Computed values

CaIrRuSi2 (I-4m2), neutral missing calcium atom (VCa), 25-atom cell; r2SCAN+SOC; density of electronic states g(E) within roughly 0.4 eV on either side of the Fermi level 0.392 states/eV per atom
Co8Ge (I4/mmm), neutral missing cobalt atom (VCo) (next to 10 Co and 2 Ge), 27-atom cell, Co-rich; PET-OMat-S (machine-learned potential); ΔEf 1.36 eV
B4Co2FeNi (Pm), carbon-for-boron substitution (CB) (site 3 of 4), 1 in 16; AM05 (remark: doubtful: it includes the strain energy of another functional's geometry); energy of substitution 2.20 eV
RbAu2PSe4 (I222); r2SCAN; volume per atom 29.7 Å³ per atom
MoNTa(11-20) surface (R3m), 4.4 Å film; r2SCAN; mean nearest-neighbour distance 2.014 Å; film thickness (nucleus to nucleus) 3.146 Å; shortest interatomic distance d_min 1.924 Å
BaPd8Pt4 (C2/m), neutral platinum antisite on the palladium site (PtPd) (14-fold site), 26-atom cell; PBEsol; density of electronic states g(E) within roughly 0.4 eV on either side of the Fermi level 1.195 states/eV per atom
MgSe3Y2, slab cut parallel to the (001) plane, about 9 Å thick (on the ordered crystal's own axes), with Sc for the outermost Y; PBEsol; WF 2.52 eV
Co6Ge4ScSi2(10-11) surface (P6/mmm), 7.4 Å film; r2SCAN; density of electronic states g(E) within roughly 0.2 eV on either side of the Fermi level 0.754 states/eV per atom
Ag9Mg2Sr (R-3m), neutral missing magnesium atom (VMg), 48-atom cell; PBEsol; density of electronic states g(E) within roughly 0.4 eV on either side of the Fermi level 0.343 states/eV per atom
C2N4Ta3W3 (P3m1), neutral missing nitrogen atom (VN) (site 1 of 4), 48-atom cell; PBEsol; density of electronic states g(E) within roughly 0.4 eV on either side of the Fermi level 0.236 states/eV per atom
Hf2MgO5 (Cmcm); r2SCAN; volume per atom 13.1 Å³ per atom
BaCdS2O8 (P-1); r2SCAN; volume per atom 13.5 Å³ per atom
GeS3Sn (P21/c); r2SCAN+rVV10; volume per atom 24.4 Å³ per atom; vs observed: volume 24.47 Å³/atom (diffraction)
Fe4GaGeMn2 (Amm2); MS-PBEl (remark: doubtful: it includes the strain energy of another functional's geometry); enthalpy of mixing ΔH_mix from the Amm2 end members Mn6GeGa and Fe6GeGa 2.146 meV atom⁻¹
Hf3N8Sc4Ta (R-3m), sulfur-for-nitrogen substitution (SN) (next to 3 Hf and 3 Sc), 1 in 16; PBEsol; density of electronic states g(E) within roughly 0.4 eV on either side of the Fermi level 0.263 states/eV per atom
AlCY(110) surface (Cmcm), 6.5 Å film; HSE06; WF 3.10 eV